Calculated properties

We ran LDA on KSbS$_2$ (R-3m) (remark: without LO-TO splitting) and found that its highest phonon wavenumber at q = 0 (without LO–TO splitting) is 258 1/cm.

We ran RPBE on BaCaFe$_2$O$_6$ (P4/mmm) (spin-unpolarized) (remark: doubtful: it includes the strain energy of another functional's geometry) and found that its energy relative to the ferromagnetically initialized state is 1210 meV per Fe atom.

When Pd$_2$Ni$_2$SiGe$_3$ (Pm) is calculated with MACE-MPA-0 (machine-learned potential), the polycrystalline shear modulus in the Voigt-Reuss-Hill approximation is 50.26 GPa and the Hill Young's modulus E$_H$ is 133.2 GPa.

When MgAu$_4$Sn (F-43m) is calculated with MACE-MPA-0 (machine-learned potential) (remark: without LO-TO splitting), the highest phonon wavenumber at q = 0 (without LO–TO splitting) is 192 1/cm.

When Ba3HfTi2O9 (P4mm) is calculated with PBE, the calculated E$_g$^dir is 2.090 eV.

When InGaSe3 (R-3) is calculated with PBE, the E$_f$ is -0.4 eV/atom.

We ran PBEsol on In$_3$Ga$_2$P$_4$As (R3m) (under an applied pressure of 4 GPa) and found that its a-axis lattice constant is 3.993 Å, its unit cell dimension c is 49.07 Å, its ρ is 5.019 g/cc, its average nearest-neighbor distance ⟨d$_{NN}$⟩ is 2.399 Å, its shortest As nearest-neighbour distance is 2.432 Å and its d$_{max}$ from As to its first coordination shell is 2.582 Å.

When a sheet of RhO2 (-2% biaxial strain in its plane) is calculated with PET-OMat-S (machine-learned potential) (remark: without LO-TO splitting), the highest phonon wavenumber at q = 0 (without LO–TO splitting) is 518 1/cm.

When Ga6AlP7 (R3m) (+1% uniaxial strain along [11-20]) is calculated with GFN1-xTB (tight binding), the volume is 22 Å³ per atom.

We ran r2SCAN on Ba4PdO6 (R-3c) and found that its volume is 17 Å³ per atom.

We ran r2SCAN on a sheet of TlGaSSe (remark: doubtful) and found that its conduction band minimum below the vacuum level is 4.5 eV.

We ran vdW-DF-cx on Ta$_2$VP$_3$ (P-6) (remark: without LO-TO splitting) and found that its highest phonon wavenumber at q = 0 (without LO–TO splitting) is 424 1/cm.

We ran r2SCAN on Mg$_2$Cd$_4$S$_3$Se$_3$ (P3m1) (under an applied pressure of 8 GPa) and found that its change in cell volume is -10.65 %.

We ran PBEsol on Li5SbO (F-43m) (on the lattice of Li5BiO) and found that its average nearest-neighbor distance ⟨d$_{NN}$⟩ is 2.130 Å and its mean Sb-site bond distance (CN = 16) is 3.279 Å.

We ran PBEsol+D3(BJ) on SnSiGe2O8 (P2/m) (remark: doubtful: the differences between the cells may be largely numerical noise or rounding) and found that its m$_e$* is 0.24 m0.

We ran optB88-vdW on BeZnO$_2$ (Pmn2$_1$) (-3% (001) biaxial strain) and found that its volume is 9 Å³ per atom.

We ran PET-OMAD-S+D3(BJ) (machine-learned potential) on geikielite (MgTiO$_3$) (under an applied pressure of 9 GPa) and found that its volume is 10 Å³ per atom. Experimentally, MgTiO3 (R-3) at ambient pressure has a volume of 10.26 Å³/atom (diffraction).

We ran PBE on Sr3ZrTi2O9 (P4/mmm) (+3% biaxial strain in the (001) plane, other dimensions held) and found that its mean biaxial stress (tension positive) is 9.937 GPa.

We ran PBE on ScBiAl$_2$O$_6$ (R3) (+1.6% strain along [0001], no Poisson relaxation) and found that its m$_e$* is 0.69 m0.

When SiGe (I-4m2) is calculated with PBEsol, the B$_0$ is 82 GPa.

We ran PBEsol on PtSn$_3$P$_2$ (P1) and found that its calculated E$_{gap}$ is 0.0 eV.

We ran AM05 on Zn3Ge (I4/mmm) and found that its electronic DOS in a window of about ±0.2 eV centered on the Fermi energy is 0.289 states/eV per atom and its avg. Fermi velocity v$_F$ is 13.74 10⁵ m/s.

When SnSiO4 (Cmmm) (+0.5% biaxial strain in the (010) plane) is calculated with HSE06, the calculated E$_{gap}$ is 3.5 eV.

When AuCuHg2Si2 (F222) is calculated with AM05, the electronic DOS in a window of about ±0.2 eV centered on the Fermi energy is 0.360 states/eV per atom.

When Si$_4$CGe$_3$ (Amm2) is calculated with LDA, the volume is 18 Å³ per atom.

We ran PBEsol on TaC (F-43m) and found that its electronic DOS in a window of about ±0.2 eV centered on the Fermi energy is 0.353 states/eV per atom and its avg. Fermi velocity v$_F$ is 7.052 10⁵ m/s.

When Ga$_2$AsCl (Pmn2$_1$) is calculated with PBEsol (remark: doubtful), the average high-frequency dielectric constant is 9.969 and the long-wavelength index of refraction (isotropic average) is 3.157.

When K$_2$Hg$_2$AsSb (P-6m2) is calculated with MACE-MPA-0+D3(BJ) (machine-learned potential), the polycrystalline shear modulus in the Voigt-Reuss-Hill approximation is 15.34 GPa, the Hill Young's modulus E$_H$ is 38.74 GPa, the elastic stiffness constant C$_{11}$ is 75.90 GPa, the elastic stiffness constant C$_{12}$ is 39.96 GPa, the elastic stiffness constant C$_{13}$ is 12.35 GPa and the elastic stiffness constant C$_{33}$ is 22.66 GPa.

When a two-dimensional (2D) nanosheet of ZrS$_2$ is calculated with PBE, the ionization energy is 6.5 eV.

We ran rev-vdW-DF2 on Ge$_2$As$_2$Te$_5$ (P-3m1) (+1% strain applied along the [11-20] axis) and found that its average lateral strain is -0.316 %.

We ran PBEsol on Ba2SrTi3O9 (Pm) (remark: doubtful) and found that its hole effective mass (harmonic mean over directions) is 1.176 m0.

When wurtzite GaP (P6$_3$mc) (-1.6% strain applied along the [0001] axis) is calculated with r2SCAN, the volume is 20 Å³ per atom. Measurements on unstrained GaP (F-43m) find a volume of 20.24 Å³/atom (diffraction).